Calculated properties

DFT-HSE06 predicts that BaCa4Cd (space group P4/mmm) (-1.5% (001) biaxial strain) (remark: without LO-TO splitting) has a highest Γ-point phonon frequency of 157 cm⁻¹. r2SCAN+D3(BJ) gives Pt3TeS5 (space group Cm) (under uniaxial strain of +1.5% in the [010] direction) (remark: without LO-TO splitting) a highest Γ-point phonon frequency of 360 cm⁻¹. DFT-PBEsol gives Ti2Ta2Ru (space group I4/mmm) (remark: without LO-TO splitting) a highest Γ-point phonon frequency of 311 cm⁻¹. DFT-PBEsol predicts that Ca4Zn4S5Se3 (space group P3m1) (remark: without LO-TO splitting) has a highest Γ-point phonon frequency of 367 cm⁻¹. DFT-PBEsol gives Na2CdSnS4 (space group I-4) (+1.12% shear strain between [110] and [001]) (remark: without LO-TO splitting) a highest Γ-point phonon frequency of 344 cm⁻¹. DFT-PBEsol predicts that W2Nb2Si3Ge (space group Pm) (remark: without LO-TO splitting) has a highest Γ-point phonon frequency of 430 cm⁻¹. Experiment gives unstrained AgNCO (P21/m) a highest zone-centre phonon of 2152 cm⁻¹ (powder, FT-IR absorption). rVV10 predicts that AgNCO (space group P21/m) (+1% (001) biaxial strain) (remark: without LO-TO splitting) has a highest Γ-point phonon frequency of 2154 cm⁻¹. DFT-r2SCAN gives B4PAsSb2 (space group R3m) (remark: without LO-TO splitting) a highest Γ-point phonon frequency of 759 cm⁻¹.